According to r²SCAN+rVV10, NbMoN2 in Imm2 (+3% biaxial strain in the (001) plane) has a N(E) within ~0.2 eV of EF of 0.368 states/eV per atom.
At the PBE+D4 level, alpha-quartz silicon(IV) oxide ((0001) in-plane biaxial strain of +1.5%) (remark: doubtful) shows a reciprocal of the direction-averaged inverse hole effective mass of 3.528 mₑ.
At the PET-OMAD-S (machine-learned potential) level, ordered Sc0.75In0.25N in R-3m shows a V/N of 11.5 Å³ per atom.
According to PBEsol, CdRuP2 in R3m has a heat of formation of 0.10 eV atom⁻¹.
According to r2SCAN, TaNb2N3 in Pmn21 (-1.6% biaxial strain in the (001) plane) has a N(E) within ~0.4 eV of EF of 0.084 states/eV per atom and a mean in-plane stress σ∥ (positive = tensile) of -13.05 GPa.
At the PBE+D3(BJ) level, TaWS4 in P-6m2 shows a crystallographic density Dx of 7.543 g/cc, a mean nearest-neighbour distance of 2.436 Å, a lattice parameter a of 3.227 Å, a cell parameter along the c axis of 12.03 Å and a ⟨d⟩ from the W site to its 6 NNs of 2.422 Å.
At the PET-OMat-S (machine-learned potential) level, Hf2Nb3 in Fmmm ((100) in-plane biaxial strain of +1.5%) shows an E(ε) − E(0) of 3.094 meV/atom and a mean in-plane stress σ∥ (positive = tensile) of 1.655 GPa.
According to PBE+D3(BJ), Bi3Se4 in R-3m has a V/N of 28.3 Å³ per atom. In experiments on it, the volume is 29.67 Å³/atom (diffraction).
According to PET-OMat-S (machine-learned potential), Nb2CPb in P6_3/mmc has a heat of formation of -0.31 eV atom⁻¹.
According to PBE+D3, ordered SnS1.5Se0.5 in Pm (biaxially strained by +3% in the (100) plane, cell otherwise fixed) has a reciprocal of the direction-averaged inverse hole effective mass of 0.587 mₑ.
At the PBE level, 3C-carborundum ((001) in-plane biaxial strain of -1%) shows a crystallographic density Dx of 3.214 g/cc, a mean nearest-neighbour distance of 1.888 Å, a smallest first-neighbour distance of carbon of 1.888 Å, a longest C–X distance (X = first-shell neighbor) of 1.888 Å and a strain perpendicular to the (001) plane of 0.654 %. In the lab, unstrained SiC (3C, F-43m) shows a density of 3.2 g/cm³ (300 K).
According to PBE, Ba2ZrPbO6 in P4/mmm has a computed minimum direct energy gap of 1.547 eV.